DFT results

Formula & Space group & Case & experimental value & Method & Result \\
\hline
Ta$_{2}$W$_{2}$Ru & I4/mmm & - & - & r2SCAN+SOC & mean density of states in a window of roughly ±0.2 eV centred on E$_{F}$ 0.671 states/eV per atom \\
IrCo2PtSi4 & Pmmm & on the lattice of IrCo2NiSi4 & - & MVS & mean density of states in a window of roughly ±0.2 eV centred on E$_{F}$ 0.341 states/eV per atom; spin polarisation near the Fermi level 4.15 %; largest atomic spin magnetic moment 0.756 Bohr magnetons \\
FeCo$_{2}$Ir$_{2}$ZnGa$_{2}$ & P4mm & - & - & rVV10 & mean density of states in a window of roughly ±0.2 eV centred on E$_{F}$ 0.314 states/eV per atom; spin polarisation near the Fermi level 2.53 %; largest atomic spin magnetic moment 2.769 Bohr magnetons \\
TaNb$_{2}$S$_{3}$Se$_{3}$ & P3m1 & - & - & HSE06+D3(BJ) & mean density of states in a window of roughly ±0.2 eV centred on E$_{F}$ 0.454 states/eV per atom \\
Co$_{2}$Cu$_{7}$ & P$\bar{3}$1m & - & - & GGA-PBEsol & mean density of states in a window of roughly ±0.2 eV centred on E$_{F}$ 0.561 states/eV per atom; spin polarisation near the Fermi level -36.91 %; largest atomic spin magnetic moment 1.453 Bohr magnetons; m$_{L}$ (most magnetic element) 0.082 Bohr magnetons \\
TaRu3 & I4/mmm & - & - & GGA-PBEsol & mean density of states in a window of roughly ±0.2 eV centred on E$_{F}$ 1.031 states/eV per atom; mean Fermi velocity ⟨v$_{F}$⟩ 4.389 10⁵ m/s; polycrystalline shear modulus in the Voigt-Reuss-Hill approximation 144.1 GPa; polycrystalline Young's modulus (Hill) 373.4 GPa; elastic constant C$_{11}$ 420.0 GPa; elastic constant C$_{12}$ 263.5 GPa \\
Ta$_{2}$Rh$_{2}$GaAl & P$\bar{6}$m2 & - & - & LAK & mean density of states in a window of roughly ±0.2 eV centred on E$_{F}$ 0.487 states/eV per atom \\
Ti & P6/mmm & - & - & GGA-PBEsol & mean density of states in a window of roughly ±0.2 eV centred on E$_{F}$ 0.997 states/eV per atom; mean Fermi velocity ⟨v$_{F}$⟩ 2.280 10⁵ m/s \\
D022 VPt$_{3}$ & I4/mmm & -1.2% (001) biaxial strain & unstrained VPt3 (phase not stated): ordered moment = 1 μB (for V, 1.7 K, atomically ordered) & GGA-PBEsol & mean density of states in a window of roughly ±0.2 eV centred on E$_{F}$ 0.902 states/eV per atom; mean Fermi velocity ⟨v$_{F}$⟩ 3.266 10⁵ m/s; spin polarisation near the Fermi level 25.33 %; largest atomic spin magnetic moment 0.540 Bohr magnetons; energy relative to the unstrained structure 4.944 meV atom⁻¹; mean in-plane normal stress in the tension-positive convention -4.912 GPa \\
RuNiAl & P3m1 & in the CoNiAl lattice & - & MS-B86bl & mean density of states in a window of roughly ±0.2 eV centred on E$_{F}$ 1.006 states/eV per atom \\
Lu$_{2}$AsO$_{2}$ & I4/mmm & - & - & HSE & mean density of states in a window of roughly ±0.2 eV centred on E$_{F}$ 0.118 states/eV per atom \\
La$_{3}$AuGa$_{5}$ & P$\bar{6}$2m & - & - & r²SCAN & mean density of states in a window of roughly ±0.2 eV centred on E$_{F}$ 0.456 states/eV per atom \\
CoPd$_{2}$ & C2/m & spin-restricted & - & GGA-PBEsol & mean density of states in a window of roughly ±0.2 eV centred on E$_{F}$ 2.539 states/eV per atom; total energy with respect to the ferromagnetically initialised solution 484.6 meV per Co atom \\
CoPd$_{2}$Zn & P4mm & +1.5% (001) biaxial strain & - & MVS & mean density of states in a window of roughly ±0.2 eV centred on E$_{F}$ 0.648 states/eV per atom; mean Fermi velocity ⟨v$_{F}$⟩ 3.388 10⁵ m/s; spin polarisation near the Fermi level -51.96 %; largest atomic spin magnetic moment 1.947 Bohr magnetons \\
beta-Cr$_{2}$N & P$\bar{3}$1m & - & - & MS-B86bl & mean density of states in a window of roughly ±0.2 eV centred on E$_{F}$ 1.019 states/eV per atom \\
NiCo2Sn2 & Pmma & - & - & WC & mean density of states in a window of roughly ±0.2 eV centred on E$_{F}$ 0.764 states/eV per atom; spin polarisation near the Fermi level -5.84 %; largest atomic spin magnetic moment 0.295 Bohr magnetons \\
Ge$_{2}$SiC & R$\bar{3}$m & at 1.5 gigapascals & - & rev-vdW-DF2 & mean density of states in a window of roughly ±0.2 eV centred on E$_{F}$ 0.239 states/eV per atom \\
NbRuSi & P$\bar{6}$2m & - & - & HSE & mean density of states in a window of roughly ±0.2 eV centred on E$_{F}$ 0.476 states/eV per atom \\
CoPt3Fe4 & C2/m & - & - & HSE & mean density of states in a window of roughly ±0.2 eV centred on E$_{F}$ 0.382 states/eV per atom; spin polarisation near the Fermi level -38.55 %; largest atomic spin magnetic moment 3.401 Bohr magnetons \\
Sc$_{5}$As$_{4}$Se & I4/m & - & - & LDA & mean density of states in a window of roughly ±0.2 eV centred on E$_{F}$ 0.228 states/eV per atom \\
LuNi$_{4}$Ga$_{2}$Al & R$\bar{3}$m & +1% (10$\bar{1}$0) biaxial strain & - & HISS+SOC & mean density of states in a window of roughly ±0.2 eV centred on E$_{F}$ 0.333 states/eV per atom \\
IrPd$_{7}$ & Fm$\bar{3}$m & - & - & GGA-PBEsol & mean density of states in a window of roughly ±0.2 eV centred on E$_{F}$ 1.766 states/eV per atom; polycrystalline shear modulus in the Voigt-Reuss-Hill approximation 70.24 GPa; polycrystalline Young's modulus (Hill) 191.0 GPa; elastic constant C$_{11}$ 279.9 GPa; elastic constant C$_{12}$ 200.1 GPa; elastic constant C$_{44}$ 102.5 GPa \\
La$_{3}$Cu$_{2}$Sn$_{4}$ & C2/m & in the La$_{3}$Au$_{2}$Sn$_{4}$ lattice & - & HSEsol+SOC & mean density of states in a window of roughly ±0.2 eV centred on E$_{F}$ 0.312 states/eV per atom \\
ε-Fe$_{3}$N & - & - & ordered moment = 2 μB (powder, for Fe, SQUID magnetometry) & GGA-PBEsol & mean density of states in a window of roughly ±0.2 eV centred on E$_{F}$ 0.861 states/eV per atom; spin polarisation near the Fermi level -34.92 %; largest atomic spin magnetic moment 1.954 Bohr magnetons; magnetocrystalline anisotropy energy (positive for an easy axis) -0.015 meV atom⁻¹; magnetocrystalline anisotropy energy density (positive for an easy axis) -0.252 MJ/m³; m$_{L}$ (most magnetic element) 0.038 Bohr magnetons \\